Simulation summary

crystal, symmetry, case, theory, remark, cell volume per atom [Å³ per atom], measured
RhIn₂, "P4/mmm, no. 123", -, vdW-DF-cx, -, 21.3, -
Nb2Ru3Ge2, R3m, -, PET-OMat-S (machine-learned potential), -, 16.2, -
Ta₂MoWN₂, "P2₁/m, no. 11", "(2,2) superlattice", PET-OMat-S (machine-learned potential), -, 12.6, -
Ca2GeSiN4, I-4, -, HSE06, -, 12.6, -
Mo₂W₂Ir₂PtAg, "Pmm2, no. 25", "(1,1) superlattice", SG4, -, 14.9, -
ZnCd₅SeSTe₄, "P3m1, no. 156", "(2,2) superlattice", PBEsol, -, 30.5, -
TiMoMgC, "P6₃mc, no. 186", -, r2SCAN, -, 14.7, -
VWB₂, "Imm2, no. 44", -, r2SCAN, -, 10.5, -
D019 Ti3Sn, P63/mmc, -, PBEsol, -, 17.3, -
Ba2ZnHgO4, P2/m, 1 + 1 superlattice, rSCAN, -, 23.3, -
Li₂MnCl₄, "Cmmm, no. 65", -, WC, -, 19.2, -
NaCuMnTeSe, "P3m1, no. 156", "(1,1) superlattice", BEEF-vdW, -, 24.0, -
Pt₂Pd₂Ni₂AlGa, "Pmmm, no. 47", "(2,2) superlattice", r2SCAN, doubtful, 13.5, -
Ti2SeS, P-6m2, 3 + 3 superlattice, r2SCAN, -, 16.0, -
Ba2MgZnN, P4/mmm, -, r2SCAN, -, 27.6, -
LaGdTa₂O₈, "P-1, no. 2", "(2,2) superlattice", MACE-MPA-0 (machine-learned potential), -, 13.6, -
Zn3Ir3Co2, Pmmn, 2 + 2 superlattice, PBEsol, doubtful, 12.9, -
GdYIn₂Al₄, "P4/mmm, no. 123", "(2,2) superlattice", PBEsol, -, 20.5, -
Sr₂Fe₂Bi₂N, "C2/m, no. 12", -, PBEsol, not the ground state, 21.8, -
Zn₂PN₃, "Cmc2₁, no. 36", -, HSE06, -, 10.5, -
Ir₂SiGeP₂, "Pm, no. 6", "(1,1) superlattice", r2SCAN0, -, 15.2, -
IrGe, Pnma, -, r2SCAN, -, 15.7, volume = 15.37 Å³/atom (diffraction)
In₄AlBP₂Bi₄, "C222, no. 21", "(2,2) superlattice", PET-OMAD-S (machine-learned potential), -, 29.2, -
RbCuC₂, "P4₂/mmc, no. 131", -, MS-PBEl, -, 26.8, volume = 25.13 Å³/atom (diffraction)
KNaCu2TeSe, P3m1, 1 + 1 superlattice, optB88-vdW, -, 24.0, -
Mn6CoNi, P-6m2, 1 + 1 superlattice, MEAM (force field), -, 12.0, -
ZrTiSi₂O₈, "Pmma, no. 51", "(2,2) superlattice", r2SCAN, -, 10.4, -
CaPd₂SnSi, "I4mm, no. 107", -, HSE06, -, 20.0, -
Ti₆AlSn, "P-6m2, no. 187", "(1,1) superlattice", SevenNet-0 (machine-learned potential), -, 17.4, -
AgPtB, "P-6m2, no. 187", "(2,2) superlattice", LDA, -, 12.7, -
L10 CoPt, "P4/mmm, no. 123", -, mBEEF, -, 13.0, volume = 13.34 Å³/atom (diffraction)
Ca₂Pd₄SnGeSi₂, "P4mm, no. 99", "(1,1) superlattice", HSE06, -, 19.0, -